First-principles data

crystal & space group & functional & volume [Å3/atom] & observed \\
\hline
antimony(III) oxyfluoride (SbOF) & Pnma, no. 62 & r²SCAN & 19.1 & volume 16.62 Å³/atom (diffraction) \\
Rh$_{2}$Sb$_{3}$ & P6$_{3}$/mmc, no. 194 & GGA-PBE & 21.5 & - \\
As$_{4}$Cr$_{2}$LaSr & P2$_{1}$/m, no. 11 & GGA-PBE & 22.1 & - \\
Ba$_{5}$Sb$_{3}$ & P6$_{3}$/mcm, no. 193 & r²SCAN & 43.4 & - \\
LaOSbZn & P4/nmm, no. 129 & HSE & 21.5 & - \\
MnNa$_{2}$P & P4/nmm, no. 129 & r²SCAN & 23.6 & - \\
Au$_{5}$Rb$_{4}$ & R-3m, no. 166 & GGA-PBEsol & 31.6 & - \\
AlKNi$_{2}$O$_{6}$ & Cmcm, no. 63 & r²SCAN+rVV10 & 12.7 & - \\
CuSe$_{2}$TeThTl & Cmcm, no. 63 & HSE & 30.8 & - \\
Br$_{5}$CsRb$_{4}$ & Cmcm, no. 63 & r²SCAN+rVV10 & 42.8 & - \\
Mo$_{3}$ReSi$_{8}$ & P4/mmm, no. 123 & r²SCAN & 13.2 & - \\
Co3NiBeB3 & P21/m & GGA-PBEsol & 7.8 & - \\
AlB$_{2}$Be & P3m1, no. 156 & r²SCAN & 9.4 & - \\
FeSbSe & P2$_{1}$/c, no. 14 & r²SCAN+rVV10 & 17.8 & - \\
KYMn2Te4 & Cm & r²SCAN & 32.5 & - \\
CrSbS & P213 & r²SCAN+rVV10 & 19.8 & - \\
B$_{3}$C$_{7}$Sc$_{3}$ & Pm, no. 6 & GGA-PBE & 9.0 & - \\
Br$_{6}$SnSr$_{5}$ & C2/m, no. 12 & r²SCAN+rVV10 & 38.5 & - \\
F$_{3}$Fe$_{2}$O$_{5}$Rh$_{2}$ & Amm2, no. 38 & r²SCAN+U & 10.9 & - \\
LiS$_{2}$Tl & I-42d, no. 122 & r²SCAN+rVV10 & 23.3 & - \\
copper germanium selenide (Cu$_{2}$GeSe$_{3}$) & C2, no. 5 & r²SCAN & 21.7 & Cu2GeSe3 (Cc): volume 21.48 Å³/atom (293 K, diffraction) \\
Ca$_{2}$HgO$_{6}$W & P2$_{1}$/c, no. 14 & r²SCAN+rVV10 & 12.9 & - \\
W3BC & Cmcm & r²SCAN & 11.6 & - \\
GeH4 & C2221 & r²SCAN+D4 & 12.3 & - \\